Computed values

InCdAgS3 (Cc), spin-unpolarized; r2SCAN; mean atomic volume 24.9 Å^3/atom
In2Ga3P3S3 (Cm); HSE06; mean atomic volume 22.9 Å^3/atom
Y18AgCu5Si6S42 (R3); r²SCANh; mean atomic volume 20.1 Å^3/atom
BiSc2Te (P-6m2); r²SCAN+rVV10; mean atomic volume 26.4 Å^3/atom
Sc3Se (Cmcm); r²SCAN+rVV10; mean atomic volume 21.1 Å^3/atom
Zn7Cd8PtSi16P32 (I-4); r2SCAN; mean atomic volume 20.0 Å^3/atom
Ca4NCl5 (C2/m); r²SCAN+rVV10; mean atomic volume 23.3 Å^3/atom
MoTi4Te4 (I4/m); r2SCAN; mean atomic volume 23.0 Å^3/atom
SnV5 (Cmmm); PBEsol; mean atomic volume 14.1 Å^3/atom
AuNa2Sb (Cmcm); r2SCAN; mean atomic volume 25.5 Å^3/atom [observed: volume = 25.62 Å³/atom (diffraction)]
PtCuPS2 (Cmc21); r²SCAN+rVV10; mean atomic volume 16.4 Å^3/atom
olivine-type Al2MgS4; r²SCAN+rVV10; mean atomic volume 19.0 Å^3/atom [observed: volume = 19.10 Å³/atom (diffraction)]
Ga2Na2S3 (C2/m); r²SCAN+rVV10; mean atomic volume 20.9 Å^3/atom
Bi3SbO7 (P-1); HSE06; mean atomic volume 15.1 Å^3/atom [observed: volume = 14.88 Å³/atom (diffraction)]
KNaSiF6 (Pnma); r²SCAN+rVV10; mean atomic volume 13.0 Å^3/atom [observed: volume = 13.94 Å³/atom (diffraction)]
LaPd2Zn9 (I41/amd); r2SCAN; mean atomic volume 16.0 Å^3/atom
Al2Co5Mn (I4/mmm); r2SCAN; mean atomic volume 11.5 Å^3/atom
Zr3Sc4O12 (R-3); r2SCAN; mean atomic volume 12.1 Å^3/atom
Sr3OTe2 (Pnma); r2SCAN; mean atomic volume 31.6 Å^3/atom
Ag10Si3S11 (P-1); HSE06; mean atomic volume 21.1 Å^3/atom
Ti2HfO6 (Pbcn); r2SCAN; mean atomic volume 10.4 Å^3/atom
Sn3SbAs2 (P-3m1); r²SCAN+rVV10; mean atomic volume 25.1 Å^3/atom
Cu2Pd5Li (I4/mmm); r2SCAN; mean atomic volume 13.8 Å^3/atom
WLuN2 (P63/mmc); r2SCAN; mean atomic volume 11.2 Å^3/atom